Simulation summary

crystal	symmetry	system	theory	remark	result	experimental value
hexagonal-diamond Ge	P63/mmc	-	DFT-PBE	-	θ_D from the mean sound velocity 331.6 K	Ge (Fd-3m): Debye temperature 374 K (compiled low-temperature limit)
gallium antimonide GaSb	-	(001) in-plane biaxial strain of +2%, no out-of-plane cell relaxation	DFT (LDA)	-	energy difference ΔE with respect to the unstrained lattice 8.115 meV per atom; mean biaxial stress (tension positive) 2.231 GPa	-
As1 Cu2 P1 Si1	No. 99	-	DFT (LDA)	doubtful: it includes the strain energy of another functional's geometry	ΔH_f 0.2 eV per atom	-
I2 P2 Ta1 W1	No. 187	-	PET-OMat-S (machine-learned potential)	doubtful: it includes the strain energy of another functional's geometry	ΔH_f 0.3 eV per atom	-
CdHgSTe	P3m1	-	Stillinger-Weber (force field)	-	elastic tensor component C44 19.69 GPa; ν (Hill average) 0.322; polycrystalline longitudinal sound velocity 3.416 km/s; aggregate shear-wave velocity V_S 1.751 km/s; θ_D from the mean sound velocity 189.8 K	-
β-SrSi2	I41/amd	-	RPBE	-	mean density of states in a window of roughly ±0.2 eV centred on E_F 0.326 states/eV per atom	-
FeB-type HfSi	-	(001) in-plane biaxial strain of +1.5%, no out-of-plane cell relaxation	DFT-PBEsol	-	nearest-neighbor distance averaged over all atoms 2.593 angstrom; shortest center-to-vertex distance in the Si coordination polyhedron 2.485 angstrom; maximum distance from Si to its first-shell neighbors 2.898 angstrom	-
TiReS3Se	P3m1	-1% biaxial strain in the (0001) plane	PBE+D3(BJ)	-	lattice strain Δd/d_0 of the (0001) planes 0.240 %	-
MnPtNi6 intermetallic	No. 25	in the unit cell of MnCoNi6	DFT-PBEsol	-	net spin moment 0.9 μB/atom	-
F6 Hg1 Ni3 O1	No. 36	-	PBE+U	-	volume 12 Å^3/atom	-
Al3 As3 Ga1 P1	No. 6	-	DFT-PBEsol	-	calculated density 3.797 g cm⁻³; nearest-neighbor distance averaged over all atoms 2.413 angstrom; lattice parameter a 6.522 angstrom; unit cell dimension b 3.968 angstrom; lattice parameter c 6.866 angstrom; β angle of the conventional unit cell 90.02 degrees	-
Li2AgSb	Cmcm	-	PET-MAD-S 1.6 (machine-learned potential)	without LO-TO splitting	top zone-centre optical mode 351 cm^-1	-
CoZnOTe	R3m	-	DFT (r2SCAN)	doubtful: it includes the strain energy of another functional's geometry	ΔH_f -0.6 eV per atom	-
tin telluride SnTe2	-	nanosheet	DFT (r2SCAN)	doubtful	mean density of states in a window of roughly ±0.2 eV centred on E_F 0.311 states/eV per atom	-
ordered InP0.2As0.8	No. 82	(001)-plane biaxial strain: +2%	SevenNet-0 (machine-learned potential)	without LO-TO splitting	top zone-centre optical mode 276 cm^-1	-
ZrTi3O8	C222	+1.2% biaxial strain in the (100) plane	GFN1-xTB (tight binding)	-	volume 11 Å^3/atom	-